compound	symmetry	method	aggregate shear modulus [GPa]	Young's modulus (isotropic average) [GPa]	isotropic Poisson's ratio	elastic constant C11 [GPa]	elastic constant C12 [GPa]	elastic constant C13 [GPa]	observed
rock salt titanium monocarbide	#225	SCAN	195	472	0.206	541	131	131	shear modulus = 192.9 GPa (isotropic average), Young's modulus = 460 GPa (cubic), Poisson's ratio = 0.19 (bulk value), C11 = 500 GPa (cubic, single crystal, 298 K), C12 = 113 GPa
L12 Zr3Al	-	r2SCAN+rVV10	60.3	152	0.257	156	78.3	78.3	Young's modulus = 135 GPa (L1_2)
rock salt ytterbium(II) sulfide	#225	revPBE+D3	57.6	135	0.173	203	1.9	1.9	-
helvine (Be3Mn4Si3O12S)	-	rVV10	41.7	112	0.338	156	93.5	93.5	-
dolomite CaMg(CO3)2	R-3	HSE06 hybrid DFT	47.1	121	0.287	205	68.4	57.5	shear modulus = 45 GPa (dolomite), Young's modulus = 116.6 GPa (dolomite), Poisson's ratio = 0.3 (dolomite), C11 = 205 GPa (ultrasonic), C12 = 71 GPa (dolomite), C13 = 57.4 GPa (dolomite, 298 K)
zinc blende boron monophosphide	-	r2SCAN meta-GGA	174	388	0.118	361	73.5	73.5	shear modulus = 136 GPa, Young's modulus = 324 GPa, Poisson's ratio = 0.19, C11 = 354 GPa (single crystal, picosecond interferometry at room temperature), C12 = 100 GPa (293 K)
cubic dimagnesium stannide	-	PBE0	34.9	83.8	0.199	87.3	25.9	25.9	shear modulus = 34.2 GPa (Voigt average from measured stiffnesses), C11 = 82.4 GPa (sound velocities), C12 = 20.8 GPa (sound velocities)
3C-gallium(III) phosphide	-	revPBE+D3	53.3	133	0.245	135	62.4	62.4	shear modulus = 56.5 GPa, Young's modulus = 142 GPa, Poisson's ratio = 0.31 (single crystal), C11 = 141.2 GPa (single crystal, 300 K), C12 = 62.53 GPa (single crystal, 300 K)
diopside (CaMgSi2O6)	C2/c	optB88-vdW	70.3	175	0.242	210	74.3	58.5	shear modulus = 63.7 GPa (diopside), Young's modulus = 160.3 GPa (diopside), Poisson's ratio = 0.26 (diopside, isotropic mean value for mineral)
CsTi3Bi5	P6/mmm	DFT (PBEsol)	16.0	40.2	0.257	89.4	38.6	12.8	-
skutterudite CeOs4P12	-	BEEF-vdW	119	290	0.215	332	88.5	88.5	-
rock salt caesium hydride	#225	LAK	7.01	17.5	0.245	28.2	3.0	3.0	-
alpha-BiB3O6	C2	LAK	31.6	79.8	0.264	218	72.4	66.6	-
Ti3GeC2	P63/mmc	DFT (PBEsol)	139	336	0.206	379	99.2	102	shear modulus = 145 GPa (polycrystal, 298 K, resonant ultrasound spectroscopy), Young's modulus = 343 GPa (312 MAX phase), Poisson's ratio = 0.19
ε-iron monosilicide	-	rev-vdW-DF2	143	353	0.233	386	137	137	shear modulus = 116.5 GPa (ultrasonic interferometry with synchrotron X-rays), Young's modulus = 310 GPa, C11 = 316.7 GPa (single crystal, 300 K), C12 = 105.8 GPa (single crystal, 6.5 K, ultrasonic pulse-echo)
sodium bromate	#198	optB88-vdW	19.6	49.2	0.256	64.7	18.0	18.0	shear modulus = 16.68 GPa (cubic, single crystal, 298 K, Hill average of single-crystal constants, adiabatic, ultrasonic pulse), Poisson's ratio = 0.265 (cubic, single crystal, 298 K, Hill average of single-crystal constants, adiabatic, ultrasonic pulse), C11 = 54.5 GPa (cubic, single crystal, 298 K), C12 = 17 GPa (single crystal, 298 K, ultrasonic)